With PBE+D3, we obtain for Ga1 Sb1 in Pa-3 (pressurized to 2 GPa) (remark: doubtful: it includes the strain energy of another functional's geometry) a ΔH relative to the wurtzite (B4) phase of 43.83 meV/atom.
In experiments on GaSe (P63/mmc), the band gap is 2.0 eV. With HSE06, we obtain for β-GaSe in P6<sub>3</sub>/mmc a theoretical VBM–CBM gap of 1.75 eV.
Calculations on C2 Mo1 Nb1 in Pmm2 (biaxially strained by -0.5% in the (001) plane) with r2SCAN yield a longest C bond length in the first coordination shell of 2.269 Å and a strain perpendicular to the (001) plane of 0.337 %.
Experiment gives AlAs (F-43m) a = 5.661 Å (zincblende, 298 K) and a density of 3.76 g/cm³ (zincblende). With PBEsol, we obtain for zincblende AlAs a cell length a of 5.681 Å, a crystallographic density D<sub>x</sub> of 3.691 g/cm³, an average nearest-neighbor distance of 2.460 Å, a minimum first-shell distance around As of 2.460 Å and a longest As bond length in the first coordination shell of 2.460 Å.
Calculations on a 2D slab of Bi2 Ge1 S2 Te2 with PET-OMat-S (machine-learned potential) (remark: without LO-TO splitting) yield a highest phonon wavenumber at q = 0 (without LO–TO splitting) of 225 1/cm.
As measured, unstrained TiO2 (rutile, P42/mnm) has a band gap of 3.03 eV. Calculations on rutile TiO2 in P42/mnm (-1% uniaxial strain along [001]) with GW (G₀W₀@PBE) yield a theoretical VBM–CBM gap of 3.18 eV.
With rev-vdW-DF2, we obtain for Se4 Te4 V1 W3 in P3m1 a magnetic moment of 0.07 μB/atom.
Calculations on Co1 Ni2 Pt1 Si4 in Pm ((001) in-plane biaxial strain of +2%, no out-of-plane cell relaxation) with GFN1-xTB (tight binding) (remark: doubtful: it relaxed to a cell whose proportions differ from the given one's by over 8%) yield a total energy per atom referenced to zero strain of 9.582 meV/atom and an average in-plane stress (tensile positive) of 5.103 GPa.
With PBEsol, we obtain for ordered ZnS<sub>0.6</sub>Se<sub>0.4</sub> in R3m (pressurized to 1 GPa) a change in cell volume of -1.315 %.
With WC, we obtain for H2 S1 Si1 in P4/mmm an electronic density of states near the Fermi level (within about 0.2 eV) of 0.226 states/eV per atom and an average band velocity magnitude at E<sub>F</sub> of 4.245 10⁵ m/s.
Calculations on As1 B3 P1 Sb1 in P3m1 with PET-OMAD-S (machine-learned potential) yield a lowest q = 0 optical phonon frequency ν<sub>opt</sub> (minus sign if imaginary) of 94.50 1/cm.
Calculations on Cd7SSe2Te4 in Cm with SevenNet-0 (machine-learned potential) yield a bulk elastic modulus of 36 GPa.
Calculations on Mg6 N1 P1 Zn2 in P4/mmm (lattice fixed to that of Mg<sub>6</sub>Zn<sub>2</sub>BN) with PBE yield a stiffness matrix element C33 of 157.9 GPa and a stiffness matrix element C44 of 25.23 GPa.
Calculations on Ga2NAs in P3m1 with RPBE yield an electronic density of states near the Fermi level (within about 0.2 eV) of 0.148 states/eV per atom.
Calculations on Al1 Bi2 Fe1 O6 in R3 (under uniaxial strain of +2.4% in the [1-100] direction) with RPBE (remark: not the ground state) yield a max. atomic spin moment m<sub>s</sub> of 3.703 Bohr magnetons.
With PBEsol, we obtain for TiCo6Ge4Si2 in P-6m2 a V/N of 12.2 A^3/atom.